DFT results

With DFT (PBE), we obtain for ordered Ta0.5Nb0.5Co3 in P4/mmm (strained +2.25% in shear between [110] and [001]) (remark: doubtful: the differences between the cells may be largely numerical noise or rounding) a density of states N(E) averaged over approximately E_F ± 0.2 eV of 1.028 states/eV per atom. With DFT-LDA, we obtain for InB7N8 in Cmm2 (remark: doubtful) a hole effective mass (harmonic mean over directions) of 0.689 mₑ. Experimentally, unstrained TiO2 (Pbca) has a volume of 10.72 Å³/atom (diffraction). With GFN1-xTB (tight binding), we obtain for brookite titanium dioxide in Pbca (uniaxially strained by -3% along [010]) a V/N of 9.5 Å^3/atom. With rVV10, we obtain for Sn3CuO4 in P4mm a density of states N(E) averaged over approximately E_F ± 0.2 eV of 0.221 states/eV per atom. With CHGNet 0.3.0 (machine-learned potential), we obtain for Ga2AlN3 in Immm (uniaxially strained by -0.5% along [001]) a V/N of 9.4 Å^3/atom. Calculations on Ti3MoAl8 in Amm2 (under uniaxial strain of +1.5% in the [100] direction, other dimensions fixed) with TPSS yield a density of states N(E) averaged over approximately E_F ± 0.4 eV of 0.558 states/eV per atom. With DFT (PBEsol), we obtain for Ta3V3N4 in P4mm a V/N of 10.7 Å^3/atom. Calculations on Al2Ir in P4/mmm with DFT (r2SCAN) yield a calculated density of 8.052 g/cc, an average nearest-neighbor distance ⟨d_NN⟩ of 2.548 Å, a cell parameter a of 4.259 Å, a lattice constant c of 2.799 Å and an Ir-site bond length averaged over the 8 nearest neighbours of 2.548 Å. With GFN1-xTB (tight binding), we obtain for bulk Janus 3R-MoSSe (remark: doubtful: it relaxed to a cell whose proportions differ from the given one's by over 8%) a V/N of 18.6 Å^3/atom. Calculations on Ba2ScTaO6 in Pmm2 with DFT (PBE) yield an enthalpy of formation of -3.16 eV per atom. With DFT (PBEsol), we obtain for Ti3SiO8 in Cmmm (cell parameters taken from Sn3SiO8) an average nearest-neighbor distance ⟨d_NN⟩ of 1.933 Å and a Ti-site bond length averaged over the 6 nearest neighbours of 2.037 Å. With HSE06@PBE, we obtain for CaIn2P2 in P6_3/mmc a calculated E_g of 1.17 eV.